crystal  symmetry  system  functional  remark  result  observed
Al3P2As  Imm2  (100) surface, 11.8 Å film  HSE06@PBE  -  ionization potential 6.04 eV  -
PtCo  -  (11-20) film, about 8 Å thick ({110} on the underlying cubic axes), with Ir for the outermost Co  LDA  -  computed electronic band gap 0.00 eV  -
Zn5S3Te2  C2  -  Stillinger-Weber (force field)  -  cell volume per atom 23.4 Å³/atom  -
Zr2CS MAX phase  -  neutral V_S center, 32-atom cell  LDA  -  electronic density of states near the Fermi level (within about 0.4 eV) 0.265 states/eV per atom  -
TiZrSi4  Amm2, #38  (010) slab, 3.6 Å film  PBEsol  -  electronic density of states near the Fermi level (within about 0.2 eV) 1.064 states/eV per atom  -
TiWMoC2  R3m  neutral H interstitial, 35-atom cell  PBEsol  -  electronic density of states near the Fermi level (within about 0.4 eV) 0.549 states/eV per atom  -
Ti3GaBe2  P-3m1, #164  (10-10) slab, 3.7 Å film  PBEsol  -  mean nearest-neighbour distance 2.397 angstrom; slab thickness between the outermost nuclei 2.434 angstrom; separation of the closest pair of atoms 2.347 angstrom  -
Sc4GaN5  C2/m  -  PBEsol  without LO-TO splitting  top zone-centre optical mode 622 cm-1  -
Cd4S3Se  P3m1  P substituting for Se, 25% P  r2SCAN  doubtful: the moment doesn't fit the electron count, so bands are partly filled on this k-mesh  net spin magnetisation per cell 0.778 μB; highest spin moment of any atom 0.240 μB  -
alpha-Bi2O3  -  (010) slab, 12.1 Å film  rSCAN  -  E_vac − E_CBM 2.79 eV  -
TaSe2  -  Cl_Se center in a sheet, 12.5% Cl  PBEsol  doubtful  vacuum work function 5.30 eV  -
GaAl2As2Sb  P3m1  neutral Ga-on-Al antisite (next to 1 As and 3 Sb), 24-atom cell  LDA  -  computed energy gap between occupied and unoccupied states 0.000 eV  -
CdMgTe2  P3m1, #156  -  PBE  -  computed electronic band gap 1.24 eV  -
Bi-I  -  -  PBEsol  -  cell volume per atom 34.6 Å³/atom  volume 35.07 Å³/atom (78 K, diffraction)
NiCoB2  Amm2, #38  -  PBEsol  -  S-wave velocity of the polycrystalline material 4.312 km s⁻¹; Debye temperature from elastic constants 726.1 K  -
RuTiO4  Cmmm, #65  In_Ti center, 1 in 4  revTPSS  -  electronic density of states near the Fermi level (within about 0.4 eV) 0.553 states/eV per atom; spin polarization near the Fermi level -16.68 %; net spin magnetisation per cell 4.422 μB; highest spin moment of any atom 1.191 μB  -